First-principles data

## oxygen-deficient Ga-doped rutile TiO2 (2 Ti-site Ga and 1 O vacancy in 8 f.u.), lowest-energy config. found, fully strained (101) epi film on RuO2, SG P1, ideal rutile a, b, c axes
GGA-PBEsol results
remark: the same calculation in PBEsol on the r2SCAN+rVV10 structure missed its lab check; for one orientation of the dopants
optical permittivity along a: 6.23
optical permittivity along b: 5.98
optical permittivity along c: 6.97

## isolated neutral Mn–Lu diatomic system, unrestricted formalism, lowest electronic state obtained
scalar-relativistic MP2 results
remark: less sure, as one determinant describes the pair poorly; unlike r2SCAN's
net number of unpaired spins (1.6 Å apart): 0.00
net number of unpaired spins (1.8 Å apart): 0.00

## alpha-Al2O3 (R-3c), Cl(O)–V(O), charge 0, spin 1/2, about C1 symmetry, nucleus: O with 4 Al at 1.85 to 2.05 Å, 2.95 Å from the atom with the most spin
r2SCAN on HSE06 geometries results
remark: in a test radical the isotropic part was over 25% off the all-electron value
isotropic ¹⁷O hyperfine coupling a: -40.6 MHz
axial ¹⁷O hyperfine coupling b (A∥ = a + 2b): -5.36 MHz

## hydroxylated rutile SnO2(110), with 4.7 terminal OH and 4.7 bridging OH per nm², after adsorbing 1.6 HCl per nm², reaction HCl(g) → HCl(surface, split or whole), 1.29 nm^2 surface supercell
r2SCAN+rVV10 results
remark: not checked against measurements; sensitive to the slab's thickness
mean reaction energy (from zero up to this coverage): -1.17 eV
mean reaction energy (from 0.8 per nm² up to this coverage): -1.29 eV

## TiB2 (P6/mmm), Co migration by the vacancy mechanism, on Ti's site, paired with a vacancy of Ti
RPBE on r2SCAN geometries results
remark: not checked against measurements; may not be converged with the cell's size
solute-vacancy binding energy (positive if they attract): 0.18 eV

## gas-phase reaction SiPh(OMe)3 + HF → SiF(OMe)3 + C6H6
PBE0-D3(BJ) results
remark: not checked against measurements; the barrier from the reactants' complex may be much higher
activation enthalpy at 298 K (one step, from separated reactants): 110.5 kJ/mol
activation entropy at 298 K and 1 bar (one step, from separated reactants): -165 J/(mol K)

## amorphous indium gallium zinc oxide with an atomic ratio of In:Ga:Zn = 4:1:1, O atom (bonded to 2 In and 1 Ga; to 3 In and 1 Ga without the defect; 3.33 Å from the defect) at an O vacancy holding one H (charge -1; as H on metal; the missing O was bonded to 3 In and 1 Ga; nearest metals In at 1.6 Å, In at 1.7 Å, In at 2.5 Å, In at 3.3 Å and In at 3.4 Å)
HSE06 on r2SCAN geometries results
remark: such values missed their lab check; a learned potential made the glass; it may ionize in a larger cell; metals trap two of the electrons, and in HSE06 such forms are almost never as stable as charge +1
quadrupole coupling C_Q of ¹⁷O: -2.99 MHz

## one Ru atom adsorbed on two Pt monolayers grown pseudomorphically on Ir(111)
transition-state theory on r2SCAN+rVV10 results
remark: not checked against measurements; the added element's arrangement is assumed; only a scale, as the barrier is under 3 kT
rate per path of hopping in the easiest direction (400 °C): 1.3e+11 s⁻¹

## a free-standing (011) film of 8 cation layers cut from monoclinic (P21/c) Hf0.5Zr0.5O2, Hf and Zr in alternate planes, at +3% biaxial strain, bare
r2SCAN+rVV10 results
remark: not checked against measurements
effective coordination number in cation layer 1 (counted from the face with the higher vacuum level): 4.9
effective coordination number in cation layer 2 (counted from the face with the higher vacuum level): 6.3
effective coordination number in cation layer 3 (counted from the face with the higher vacuum level): 6.5
effective coordination number in cation layer 4 (counted from the face with the higher vacuum level): 6.6
effective coordination number in cation layer 5 (counted from the face with the higher vacuum level): 6.6
effective coordination number in cation layer 6 (counted from the face with the higher vacuum level): 6.6

## breaking of the Si-O bond of SiH3-OH with HF as the aqueous etchant, 3 added explicit waters, c(etchant) = 1 mol/L, along the associative path
DLPNO-CCSD(T)/CBS//B3LYP-D4 plus ωB97M-V/SMD solvation results
remark: this method missed its lab check; no saddle was found, so a constrained structure stands in for it
Gibbs energy of the third transition state relative to the separated reactants (Si-O breaks, 25 °C): 9.0 kJ/mol

## amorphous SiO2 surface bearing 4.1 OH per square nanometer, etch step (*O)3SiF + H2O(g) + H2O(g) → (*O)2SiF(OH) + *OH + H2O(g) (H2O breaking the Si-O back bond, with a second H2O as the proton's relay), site: Si, initial bonds: F 1.58 Å, O 1.60 Å, O 1.61 Å, O 1.63 Å, bond broken: 1.61 Å, cell area: 1.45 nm²
RPBE//r2SCAN+rVV10 results
remark: not checked against measurements; one patch of a glass that a learned potential made; one site of one small amorphous model; other bonds change too; the reference surface relaxed to a lower form; the surface is metastable, as it has a lower form
reaction energy (from the separated reactants to the separated products): -1.06 eV
reaction energy (from the separated reactants to the adsorbed products, before desorption): -1.40 eV
desorption energy of the gaseous product: 0.33 eV

## formation of cyclo[C(CH2CH3)CH2CH2CH2CH2CH2]* and H* from cyclo[CH(CH2CH3)CH2CH2CH2CH2CH2]* on the Ru(10-15) facet
RPBE//rev-vdW-DF2 results
remark: not checked against measurements
reaction energy (each species adsorbed separately): 0.16 eV

## a Ga dangling bond (backed by three N) near the interface of SiO2 on the polar faces of GaN, 0.7 Å into the GaN from interface 1, the Ga face, (0001), of GaN against SiO2, total charge 0, reaction: among the atoms of Ga• + HF, a step that breaks Ga-O, Ga-F, Ga-O and O-H and forms Ga-F and H-H
RPBE results
remark: one path at one site in one model; a more direct path may be much lower; may include a change elsewhere in the stack; more than one step, with one saddle converged; not checked against measurements
energy of the transition state relative to the neutral dangling bond alone and HF in the gas: 0.63 eV

## clean (110) facet of W, bis(tert-butylimido)bis(dimethylamido)molybdenum adsorbed on a full inhibitor layer of butylphosphonic acid (bound by BuPO3H2 → PC4H10O3* + ½ H2; 5.4 per nm²), simulation cell cross-section 1.48 nm²
r2SCAN+rVV10 results
remark: the reference layer relaxed to a lower form
shortest distance from the molecule's H to an inhibitor's H: 2.27 Å
height of the precursor's Mo above the undisturbed layer's top heavy atom: 3.3 Å
net Bader charge of the adsorbed molecule: 0.01 e

## anatase TiO2, point defect Ge(Ti), charge +1, spin 1/2, about Cs symmetry, nucleus: Ti with 6 O at 1.83 to 2.09 Å, 2.09 Å from the atom with the most spin
r2SCAN on HSE06 geometries results
quadrupole coupling eQVzz/h of ⁴⁷Ti: 21.6 MHz
net spin on the atom (in its Voronoi cell): -0.023 electrons

## an isolated pair of neutral N and Sb atoms, lowest electronic state found, relative to the separate atoms
scalar-relativistic ωB97M-V results
remark: not checked against measurements
interaction energy (0.15 Å apart): 11635.5 eV
interaction energy (0.2 Å apart): 6754.6 eV
interaction energy (0.25 Å apart): 4186.1 eV
interaction energy (0.3 Å apart): 2747.5 eV
interaction energy (0.35 Å apart): 1904.4 eV
interaction energy (0.4 Å apart): 1376.7 eV

## GaAl7N8 (Cm), point defect Sb(Al), ordered alloy, 4-fold N-coordinated 4b site, mean host bond length 1.89 Å, pure-element chemical potentials
HSE results
remark: not checked against measurements
formation energy with Fermi level in mid gap: 6.26 eV
most stable charge with Fermi level in mid gap: 2 e
formation energy with Fermi level at valence band top (charge +2): 1.03 eV
formation energy with Fermi level at valence band top (charge +1): 4.16 eV
formation energy with Fermi level at valence band top (charge 0): 7.32 eV
formation energy with Fermi level at valence band top (charge -2): 16.79 eV

## one H atom captured in an O vacancy in a-InGaZnO_x (In:Ga:Zn = 5:1:3), 10 sampled electron trap sites, E_F at the CBM
HSE06 (relaxed in HSE06) results
remark: a learned potential made the glass; not checked against measurements
share of sites whose stable charge is +1: 100 %

## monoclinic HfO2 (P21/c), Zr on Hf's site, net spin 0 μB at charge 0 and 1 μB at charge -1
HISS results
mass-weighted displacement ΔQ between the charge states (0/-1): 1.62 amu^½ Å
largest displacement of an atom between the charge states (0/-1): 0.17 Å

## CaAg (Cmcm), setting with a shortest and b longest
RPBE results
lattice constant a: 4.156 Å
lattice constant b: 11.612 Å
lattice constant c: 4.768 Å
lab value: a = 4.08, b = 11.48, c = 4.65 Å (diffraction, on the paper's own axes)

## gas-phase electron-impact dissociative ionization HfF2 + e⁻ → F⁺ + HfF + 2e⁻
ωB97M-V//ωB97X-D3(BJ) results
remark: not checked against measurements; the spin-orbit correction may lower a closed shell slightly too much
thermochemical threshold energy at 0 K: 24.14 eV

## the first intermediate in the aqueous cleavage of the Si-Si bond of Si(OSiH3)(SiH3)(OH)-SiH3 (a cluster model of silicon with oxygen) by HF2⁻, 3 further explicit waters, etchant at 1 mol/L, associative path; at this point: adduct
B3LYP-D4/C-PCM results
Si-Si distance (bond to the leaving group): 2.350 Å
Si-F distance (new bond): 1.979 Å
angle between the new bond and the bond to the leaving group: 81 degrees

## the aqueous cleavage of the Si-Si bond of Si(OSiH3)(SiH3)2-SiH3 (a cluster model of silicon under its native oxide) by OH⁻, 3 further explicit waters, etchant at 1 mol/L, associative path
PBE0-D3(BJ)/SMD//B3LYP-D4 results
remark: this method missed its lab check; rough, as its top isn't a saddle
Gibbs energy barrier at 25 °C (largest rise from the reactants or any minimum reached first): 40.5 kJ/mol
log10 of the Eyring rate per bond in s⁻¹ (25 °C, 1 mol/L of etchant): 5.7

## H-terminated Si0.5Ge0.5(100)-(2×1) surface with one H per dimer atom, etch step (*Ge)(*GeH)(*Si)SiF + HF(g) → (*Ge)(*Si)SiF2 + *GeH2 (HF breaking the Si-Ge dimer bond), initial bond lengths at one Si site: Si–F 1.61 Å, Si–Si 2.36 Å, Si–Ge 2.39 and 2.45 Å, cell area 1.22 nm²
ωB97M-V//r2SCAN+rVV10 results
remark: not checked against measurements; one random arrangement of the alloy
adsorption energy before reaction (negative if bound): -0.38 eV
reaction energy (from the separated reactants to the product): -1.57 eV

## Si(110), with one H on each top Si atom, after replacing 4.8 H per nm² by Br, reaction H(surface) + 1/2 Br2(g) → Br(surface) + 1/2 H2(g), 1.25 nm² cell
HSE06//r2SCAN+rVV10 results
remark: r2SCAN+rVV10 missed its lab check on metals
mean reaction energy (from zero up to this coverage): -1.13 eV

## bond scission in C2H5* to give CH3* and CH2* on the N-terminated ε-TaN(10-11) slab
harmonic transition-state theory on rev-vdW-DF2 results
remark: this method missed its lab check on barriers
log10 of the forward rate constant in s⁻¹ (200 °C): 1.0
log10 of the forward rate constant in s⁻¹ (300 °C): 3.2
log10 of the forward rate constant in s⁻¹ (400 °C): 4.8
log10 of the backward rate constant in s⁻¹ (300 °C, per site at unit coverages): -2.4

## bond scission of adsorbed CCHCHCHC that gives CHCHC* and CHC* on the Si-terminated (10-12) surface of TaSi2
harmonic transition-state theory on RPBE//rev-vdW-DF2 results
remark: the surface itself rearranges
log10 of the forward rate constant in s⁻¹ (200 °C): 3.7
log10 of the forward rate constant in s⁻¹ (300 °C): 5.4
log10 of the forward rate constant in s⁻¹ (400 °C): 6.5
log10 of the backward rate constant in s⁻¹ (300 °C, per site at unit coverages): -0.5

## free-standing puckered SnS ML with O at one S site
dielectric-dependent range-separated hybrid r2SCAN results
remark: the defect holds the carrier little better than the perfect sheet does; one charge is never the lowest in HSE06 (negative U); such values missed their lab check
transition level above valence band (+1/0): 0.06 eV
transition level below conduction band (+1/0): 3.02 eV
transition level relative to the vacuum level (+1/0): -5.61 eV
transition level above valence band (0/-1): 2.94 eV
transition level below conduction band (0/-1): 0.14 eV
transition level relative to the vacuum level (0/-1): -2.73 eV

## amorphous InGaZnO4, O atom (bonded to 1 In, 1 Ga and 2 Zn; to 1 In and 3 Zn without the defect; 3.68 Å from the defect) at an O vacancy holding two H (charge +2; as one H on metal and a hydroxyl; the missing O was bonded to 1 In and 2 Ga; nearest metals Ga at 1.9 Å, Ga at 2.1 Å, In at 2.3 Å, Zn at 2.9 Å and Zn at 3.1 Å)
HSE06 on r2SCAN geometries results
remark: such values missed their lab check; a learned potential made the glass; includes a lasting rearrangement of the glass
quadrupole coupling C_Q of ¹⁷O: 1.54 MHz

## the gas-phase ion-pair formation e⁻ + Mg(CF3)Cl → Mg(CF3)⁺ + Cl⁻ + e⁻
ωB97M-V//ωB97X-D3(BJ) results
remark: not checked against measurements
thermochemical threshold energy at 0 K: 8.66 eV

## uncovered (110) face of molybdenum, Si atom (in SiH2; bonded to 2 H, and to 4 Mo of the surface) of the adsorbed product of the step SiH3* → SiH2* + H* (earlier: SiH4 dissociates at its bond to H), adsorption density 0.89 nm⁻²
r2SCAN+rVV10 results
remark: the product may have lower forms
shortest bond length Si-H: 1.49 Å
longest bond length Si-H: 1.71 Å
shortest bond length Si-Mo (to the surface): 2.46 Å
longest bond length Si-Mo (to the surface): 3.04 Å
height above the adsorbate-free surface's top heavy atom: 1.9 Å

## amorphous indium gallium zinc oxide with an atomic ratio of In:Ga:Zn = 1:2:1, Ga atom (neighbours O at 1.83, 1.83, 1.88 and 1.89 Å; nearest metal In at 2.99 Å; 4.7 Å from the defect) at an O vacancy (charge +1; the missing O was bonded to 1 In and 2 Ga; nearest metals Ga at 1.7 Å, In at 2.7 Å, Ga at 2.9 Å, Ga at 3.0 Å and Zn at 3.1 Å)
r²SCAN results
remark: not checked against measurements; a learned potential made the glass; this method's Ga and In couplings were 30 to 70% too small in two measured radicals; the isotropic part lacks core polarization; this form is never the stable one in HSE06
isotropic ⁶⁹Ga hyperfine coupling: 56.4 MHz
principal ⁶⁹Ga hyperfine value (smallest in size): 54.0 MHz
principal ⁶⁹Ga hyperfine value (middle in size): 54.2 MHz
principal ⁶⁹Ga hyperfine value (largest in size): 61.0 MHz